Computed values

| compound | symmetry | case | experiment | method | remark | result |
|---|---|---|---|---|---|---|
| Li6Ba2Mg | C2/m | (010)-oriented surface | - | r²SCAN+rVV10 | - | surface energy 0.48 J m-2 |
| Sc6FeAl2 | P-62m | - | - | DFT (r2SCAN) | - | E_f -0.21 eV/atom |
| α-Ga2O3 | - | - | bulk modulus = 220 GPa (powder, synchrotron X-ray diffraction in a diamond-anvil cell) | DFT (PBEsol) | - | bulk modulus K 220 GPa |
| Sr2Ni9Sn | Cmmm | (111) surface | - | DFT (r2SCAN) | - | surface energy 1.44 J m-2 |
| HfZr2Al4C6 | R-3m | - | - | DFT (r2SCAN) | - | E_f -0.59 eV/atom |
| Dy2MgSi2 | P4/mbm | - | - | DFT (r2SCAN) | - | mean formation energy of a set of vacancies 2.23 eV |
| Nb5Ni4P4 | I4/m | - | - | DFT (r2SCAN) | +4.08 eV and +3.10 eV on other faces | E_ads(C) − E_ads(O) (r2SCAN) 4.03 eV |
| Nb6AuIn | P4/mmm | - | - | DFT (r2SCAN) | - | bulk modulus K 165 GPa |
| LiZnBO3 | Cc | - | - | DFT (r2SCAN) | - | high-frequency dielectric constant ε∞ (r2SCAN) 2.96 |
| Cu24Al7Ge | Imm2 | dilute Ge dopant | - | DFT (r2SCAN) | - | impurity solution enthalpy 0.23 eV; dopant solution energy at the solubility limit 0.23 eV; volume change per dopant atom 1.3 Å³; Eb (solute–vacancy) 0.19 eV |
| MgCoGa | Imma | - | - | DFT (r2SCAN) | - | calculated density 5.79 g/cc; formation energy with respect to competing phases -18 meV per atom; E_coh per atom 3.29 eV/atom; electronic DOS g(EF) 0.38 per eV per atom |
| Ba2HfTiO6 | Fm-3m | - | - | r²SCAN+rVV10, harmonic | - | lowest zone-centre optical mode frequency calculated with r2SCAN (negative if imaginary) 126 cm-1; highest optical phonon frequency at the Gamma point calculated with r2SCAN without LO/TO splitting 797 cm-1; lowest cell-doubling phonon frequency (r2SCAN, negative if imaginary) 93 cm-1; largest imaginary phonon frequency (r2SCAN, given as negative, 0 if none) 0 cm-1; ω_max (r2SCAN) 797 cm-1; r2SCAN phonon frequency averaged over all modes 301 cm-1 |
| RhAsSe | P2_13 | - | RhAsSe (pyrite type, Pa-3): density = 8.16 g/cm³ (298 K, X-ray density) | DFT (r2SCAN) | - | calculated density 8.02 g/cc; formation energy with respect to competing phases 10 meV per atom; E_coh per atom 4.27 eV/atom |
| InSn2Ge4Te8 | P-1 | - | - | r²SCAN+rVV10 | - | E_f -0.08 eV/atom |
| Tb2Ta2C3 | C2/m | (001) surface | - | RPBE | - | N adsorption energy (RPBE) -2.12 eV |
| Sc3SbTe2 | R-3m | (01-12)-oriented surface | - | r²SCAN+rVV10 | - | WF 3.86 eV |
| Si2(CN2)N2 | Aea2 | - | - | r²SCAN+rVV10 | - | E_f -0.80 eV/atom |
| Sc2NbB6 | P6/mmm | - | - | DFT (r2SCAN) | - | calculated density 4.75 g/cc; formation energy with respect to competing phases -8 meV per atom; E_coh per atom 6.69 eV/atom; electronic DOS g(EF) 0.18 per eV per atom |
| LaCuO3 | Pm-3m | - | - | r²SCAN+U | - | calculated density 7.32 g/cc; formation energy with respect to competing phases 37 meV per atom |
| Sr2ZnMoO6 | I4/m | - | - | hybrid DFT (HSE06) | - | net spin moment 0.00 μ_B/atom |
| Mn2Ni | I4/mmm | - | - | DFT (r2SCAN) | - | calculated density 7.13 g/cc; formation energy with respect to competing phases 4 meV per atom; E_coh per atom 3.90 eV/atom; electronic DOS g(EF) 0.72 per eV per atom |
| LaTaO4 | Pbca | - | - | HSEsol | - | net spin moment 0.00 μ_B/atom |
| tetradymite-type Sb2Te2Se | - | - | - | r²SCAN+D4 | - | layer exfoliation energy 16.3 meV Å⁻² |
| AgCdGaTe3 | Cm | - | - | hybrid DFT (HSE06) | - | E_f -0.44 eV/atom |
| Sr3AlGe2 | C2/m | - | - | DFT (r2SCAN) | - | net spin moment 0.00 μ_B/atom |
| WB26N27 | Cm | - | - | DFT (r2SCAN) | - | calculated density 2.76 g/cc; formation energy with respect to competing phases 105 meV per atom; E_coh per atom 6.76 eV/atom |
| BaCa7Zn24O32 | P1 | spin-paired calculation | - | B3LYP | - | E_f -1.95 eV/atom |
| CuMnInSe3 | C2221 | - | - | r²SCAN+rVV10 | - | E_f -0.66 eV/atom |
| Te | Pm-3m | spin-paired calculation | Te (amorphous): formation enthalpy = 2.7 kcal/mol (298 K, relative to crystalline Te) | r²SCAN+D4 | - | E_f 0.07 eV/atom |
| Hf36NiSi17C18 | P-6m2 | - | - | DFT (r2SCAN) | - | average volume per atom 15.5 Å^3/atom |
| Cu3CrTe4 | P-43m | - | - | DFT (r2SCAN) | - | calculated density 6.11 g/cc; formation energy with respect to competing phases 66 meV per atom; E_coh per atom 3.19 eV/atom; electronic DOS g(EF) 0.28 per eV per atom |
| AlSi2P | I-42d | - | - | the study of doping limits (r²SCAN, against HSE06's band edges) | - | p-type Fermi level limit above Ev 0.66 eV; n-type doping limit below the CBM 0.217 eV |